Calculated properties

| Crystal | Symmetry | Method | Remark | Formation enthalpy [eV atom⁻¹] | experiment |
|---|---|---|---|---|---|
| NaLi2Rh3O6 | C2/m | DFT (LDA) | doubtful: it includes the strain energy of another functional's geometry | -1.5 | - |
| trigonal strontium digermanide | - | DFT-PBEsol | - | -0.5 | - |
| HfNbSi | P3m1 | DFT-PBE | - | -0.2 | - |
| Ta3InC | Pm-3m | DFT (LDA) | - | -0.1 | - |
| Li3In2 | R-3m | RPBE | doubtful: it includes the strain energy of another functional's geometry | -0.3 | formation enthalpy -130.5 kJ/mol (298 K, solution calorimetry in liquid tin) |
| CaCd2P2 | P-3m1 | DFT-r2SCAN | - | -0.7 | - |
| epsilon-hafnium dihydride | - | SCAN | doubtful: it includes the strain energy of another functional's geometry | -0.5 | formation enthalpy -132 kJ/mol |
| TaTiC2 | P4/mmm | DFT (LDA) | - | -0.9 | - |
| chalcopyrite AgAlS2 | I-42d | DFT (LDA) | - | -0.8 | - |
| B2 VRu | - | DFT-PBEsol | - | -0.2 | - |
| TaTiMo | P3m1 | DFT-r2SCAN | - | -0.1 | - |
| fluorite-type AuGa2 | - | revTPSS | - | -0.2 | - |